GGA-PBE predicts that In3P2As in I-4m2 has a ΔE<sub>f</sub> of -0.24 eV/atom.
PET-OMat-S (machine-learned potential) gives AlAs<sub>4</sub>Ga<sub>3</sub> in P-4m2 (-1% isotropic strain within the (001) plane) a volume of 23.5 A^3/atom.
PBE+D3(BJ) gives CdO<sub>2</sub>Sn in P4mm (under an applied pressure of 1.5 GPa) a volumetric mass density of 6.711 g/cc, an average nearest-neighbor distance of 2.213 angstrom and a relative volume change of -4.722 %.
r²SCAN predicts that AlNbO<sub>4</sub> (aluminium niobate) in P2/c has an electron effective mass of 1.41 m_e.
GGA-PBEsol predicts that FeHf<sub>2</sub>NiO<sub>6</sub> in R3 ((0001)-plane biaxial strain: +4.5%, cell clamped out of plane) has an average nearest-neighbor distance of 2.092 angstrom, a minimum first-shell distance around Ni of 2.178 angstrom and a maximum distance from Ni to its first-shell neighbors of 2.257 angstrom.
DFT-LDA gives GdCu in Pm-3m a Fermi velocity averaged over the Fermi surface of 4.006 10⁵ m/s and a maximum site-projected spin moment of 6.920 Bohr magnetons.
PBE+D3(BJ) gives Al<sub>2</sub>GaInO<sub>6</sub> in R3 ((10-10)-plane biaxial strain: -3%, cell clamped out of plane) an electron effective mass of 0.31 m_e.
GGA-PBEsol predicts that Ge<sub>3</sub>N<sub>8</sub>Si<sub>2</sub>Sn in Pm (-1.6% isotropic strain within the (001) plane) has a volume of 12.0 A^3/atom.
DFT-LDA predicts that KSnF3 in Pm-3m has a hole effective mass (harmonic mean over directions) of 0.209 m_e.
DFT-LDA predicts that Pd2MnPt3Ni2 in Cmmm has a density of electronic states g(E) within roughly 0.2 eV on either side of the Fermi level of 1.409 states/eV per atom, a spin polarization near the Fermi level of -19.16 % and a maximum site-projected spin moment of 3.286 Bohr magnetons.
AM05 predicts that Ta<sub>3</sub>W<sub>5</sub> in Pmmm has a volume of 16.2 A^3/atom.
GGA-PBE predicts that N<sub>3</sub>Nb<sub>2</sub>V<sub>4</sub> in C2/m has a volume of 11.6 A^3/atom.
HSE gives As<sub>3</sub>Ga<sub>4</sub>In<sub>4</sub>P<sub>5</sub> in Cm (uniaxial strain ∥ [010]: +0.8%) a calculated band gap E<sub>g</sub> of 1.05 eV.
GGA-PBEsol gives IrCu in Pm-3m a volume of 12.7 A^3/atom.
DFT-LDA predicts that AsBiLi<sub>2</sub>O<sub>6</sub> in P4/m has a ΔE<sub>f</sub> of -1.41 eV/atom.
GGA-PBEsol gives CrCl2 in Pnn2 (-1.6% biaxial strain in the (001) plane) a hole effective mass (harmonic mean over directions) of 4.945 m_e, a maximum site-projected spin moment of 3.239 Bohr magnetons, a strain energy of 0.979 meV per atom and a mean in-plane stress (negative in compression) of -0.458 GPa. When unstrained CrCl2 (distorted rutile, Pnnm) is measured, the ordered moment is 3.86 μB (for Cr).
GGA-PBE predicts that Al<sub>3</sub>As<sub>4</sub>Ga in P2/m (+2% isotropic strain within the (100) plane) has a density of electronic states g(E) within roughly 0.2 eV on either side of the Fermi level of 0.294 states/eV per atom, a strain energy of 5.838 meV per atom and a mean in-plane stress (negative in compression) of 2.325 GPa.
SevenNet-0 (machine-learned potential) gives CoIr<sub>2</sub>PtSi<sub>4</sub> in Pm a volume of 13.9 A^3/atom.
r²SCAN gives GeHf in F-43m a volume of 27.8 A^3/atom.
r²SCAN predicts that Ru4Ge3C in R3 (remark: doubtful: it includes the strain energy of another functional's geometry) has a ΔE<sub>f</sub> of 0.04 eV/atom.
HSE06@PBE gives Ag<sub>2</sub>K<sub>2</sub>SeTe in P4mm (uniaxial strain ∥ [001]: +2.4%) a calculated band gap E<sub>g</sub> of 1.36 eV.
SevenNet-l3i5 (machine-learned potential) predicts that OSe<sub>4</sub>Sn<sub>5</sub> in I4/mmm has a ΔE<sub>f</sub> of -0.44 eV/atom.
r²SCAN predicts that RbS<sub>2</sub>Y in R-3m (+2% isotropic strain within the (11-20) plane) has a lowest zone-center optical phonon frequency (negative if imaginary) of 68.63 cm⁻¹.
GGA-PBE predicts that a sheet of Hf<sub>2</sub>S<sub>6</sub>Zr (biaxial strain ε<sub>∥</sub> = -0.75%) (remark: doubtful) has an electron effective mass of 0.43 m_e.
MACE-MPA-0 (machine-learned potential) gives CO<sub>2</sub> (carbon dioxide) in Fm-3m a volume of 7.4 A^3/atom. As measured, CO2 (Pa-3) has a volume of 14.82 Å³/atom (150 K, diffraction).
SevenNet-0 (machine-learned potential) gives Ca<sub>2</sub>FeMoSi<sub>2</sub> in P-4m2 (remark: without LO-TO splitting) an ω<sub>max</sub>(Γ) of 366 cm⁻¹.
DFT-LDA gives Sn3Ge4Te7 in C2/m (remark: doubtful: it includes the strain energy of another functional's geometry) a ΔE<sub>f</sub> of -0.14 eV/atom.
PBE+D3(BJ) predicts that Al<sub>2</sub>SSe in P-6m2 (+3% isotropic strain within the (0001) plane) (remark: doubtful: the result may have an error that comes from the set-up or the analysis) has an electron effective mass of 0.72 m_e.
GGA-PBE predicts that Ge7Si in P3m1 (+3% biaxial strain in the (0001) plane) has a volume of 24.5 A^3/atom.
DFT-LDA predicts that Ge<sub>3</sub>Pd<sub>4</sub>Si in Pm has a density of electronic states g(E) within roughly 0.2 eV on either side of the Fermi level of 0.240 states/eV per atom.
r²SCAN predicts that HfO<sub>2</sub> (hafnium dioxide) in C2/m ((100)-plane biaxial strain: +1.6%, cell clamped out of plane) (remark: doubtful) has a hole effective mass (harmonic mean over directions) of 5.202 m_e.
GGA-PBEsol gives GeO<sub>3</sub>Zr<sub>2</sub> in P-6m2 (using the Ti<sub>2</sub>GeO<sub>3</sub> cell parameters) a density of electronic states g(E) within roughly 0.2 eV on either side of the Fermi level of 0.340 states/eV per atom.